Calculations on L21 SnCo₂V with DFT (LDA) yield a largest atomic spin magnetic moment of 0.896 μ_B.
With DFT (LDA), we obtain for a two-dimensional crystal of orthorhombic GeS (1-layer) a CBM depth below vacuum of 3.6 eV. Experiment gives GeS (Pnma) an electron affinity of 4.11 eV (photoemission ionisation energy minus band gap).
With PET-OMat-S (machine-learned potential), we obtain for Heusler-type Mn₃Si(110) (5.9 Å thick) a specific surface energy of 2.3 J m-2.
Calculations on a two-dimensional crystal of monoclinic MoWS₂Se₂ in Cm (1-layer) with PBE+D3(BJ) yield a directionally averaged hole effective mass (harmonic mean) of 0.568 m₀.
With DFT-PBEsol, we obtain for Zn substituting for Si (Zn_Si) (site 2 of 2) in orthorhombic NiPdSi₂ in Pmn2₁ (on 1 of 16 sublattice sites) (remark: doubtful: it includes the strain energy of another functional's geometry) a ΔE_sub of 0.3 eV.
Calculations on Ge substituting for Si (Ge_Si) (next to 2 Co and 2 Ni) in orthorhombic Ni₂CoSi₆ in Immm (with 4.17% germanium) with DFT-PBE yield a unit-cell edge length a of 3.826 angstrom, a lattice parameter b of 5.405 angstrom, a c-axis length of 11.50 angstrom, a mean dopant–neighbour distance over the 4 closest atoms of 2.389 angstrom and a relative variation of the volume per atom of 0.962 %.
Calculations on P substituting for S (site 2 of 3) in SnSSe in P3m1 (1 in 12) with PBE+D3(BJ) (remark: doubtful: the moment doesn't fit the electron count, so bands are partly filled on this k-mesh) yield a total spin moment per cell of 0.778 μ_B and a largest atomic spin magnetic moment of 0.183 μ_B.
With DFT-PBEsol, we obtain for Bi substituting for Mo (Bi_Mo) (site 4 of 4) in hexagonal Mo₇WN₈ in P6̄m2 (with 14.3% bismuth) a near-Fermi-level density of states (DOS, window half-width ≈ 0.4 eV) of 0.334 states/eV per atom.
Calculations on a neutral Zn vacancy defect (v_Zn) (next to 3 Se and 1 Te) in trigonal Zn₃SSeTe in P3m1 (+0.75% biaxial strain in the (0001) plane of the ordered structure, 24-atom supercell, referenced to the pure elements) with DFT-PBEsol (remark: doubtful: it includes the strain energy of another functional's geometry) yield a defect formation enthalpy ΔH_f of 2.7 eV.
With DFT-PBE, we obtain for the (10-10) surface of WTiN2 in P-3m1 (4.9 Å film) a near-Fermi-level density of states (DOS, window half-width ≈ 0.2 eV) of 0.515 states/eV per atom.
With DFT-HSE06, we obtain for ZnTe a theoretical direct gap E_g,dir of 2.018 eV. Experimentally, it has a band gap of 2.3 eV (zincblende).
Calculations on a neutral In-on-Li antisite in InLiO in P4/mmm (24-atom cell) with DFT-PBEsol yield a near-Fermi-level density of states (DOS, window half-width ≈ 0.4 eV) of 0.153 states/eV per atom.
Calculations on a (110) film of MnNi2 (about 8 Å thick, with Fe for the outermost Ni) with DFT-PBE yield an E_vac − E_F of 4.4 eV.
With DFT (LDA), we obtain for the (110) surface of B2 NiAl in Pm-3m (12.2 Å film) a near-Fermi-level density of states (DOS, window half-width ≈ 0.2 eV) of 0.438 states/eV per atom.
With DFT-PBE, we obtain for a two-dimensional crystal of rhombohedral GeBi₂Te₄ in R3̄m (2-layer) a theoretical direct gap E_g,dir of 0.629 eV. Experimentally, bulk GeBi2Te4 (R-3m) has a band gap of 0.2 eV.
Calculations on a neutral C vacancy (next to 3 Hf and 1 Si) in HfSiC2 in R3m (28-atom cell, from the pure elements) with DFT-PBEsol (remark: doubtful: it includes the strain energy of another functional's geometry) yield a defect formation enthalpy ΔH_f of 1.2 eV.
With MACE-MPA-0+D3(BJ) (machine-learned potential), we obtain for orthorhombic GaAgBr₄ in Cmcm a volume per atom of 34 Å³/atom.
Calculations on hexagonal Co₃Mn₃AsP₂ in P6̄2m with DFT-PBE yield a volume per atom of 12 Å³/atom.
Calculations on Bi substituting for Te (Bi_Te) in trigonal Mn₃Se₂Te in P3̄m1 (on 1 of 6 sublattice sites) with DFT (LDA) (remark: doubtful: it includes the strain energy of another functional's geometry) yield a ΔE_sub of 1.3 eV.
With DFT-PBE, we obtain for a neutral S vacancy defect (v_S) (site 3 of 3) in rhombohedral PtSn₃S₇Se in R3m (24-atom cell, chemical potentials of the pure elements) (remark: doubtful: it includes the strain energy of another functional's geometry) a defect formation enthalpy ΔH_f of 2.0 eV.
Calculations on the (010) surface of In4Sn in C2/m (7.1 Å film) with PET-OMAD-S (machine-learned potential) yield a specific surface energy of 0.5 J m-2.
Calculations on orthorhombic TiZrSrBaO₆ in Pmmm with SevenNet-0 (machine-learned potential) (remark: doubtful: the cell and its end members may not have kept one structure) yield an excess enthalpy over a mechanical mixture of P4/mmm Ba₂ZrTiO₆ and P4/mmm Sr₂ZrTiO₆ of 2.283 meV per atom.
Calculations on orthorhombic Al₂Ga₃P₄As(100) in Imm2 (5.9 Å thick) with DFT-PBE yield an average nearest-neighbor distance ⟨d_NN⟩ of 2.370 angstrom, a distance between the top and bottom atomic planes of the slab of 4.558 angstrom and a minimum interatomic distance of 2.337 angstrom.
Calculations on P substituting for Se (site 5 of 6) in Mg3Cd2ZnSe6 in Cm (8.33% P) with HSE03 yield a theoretical widest DOS gap near the Fermi level E_F of 1.849 eV, a theoretical HOMO-LUMO gap of 0.000 eV, a total spin moment per cell of 1 μ_B and a largest atomic spin magnetic moment of 0.256 μ_B.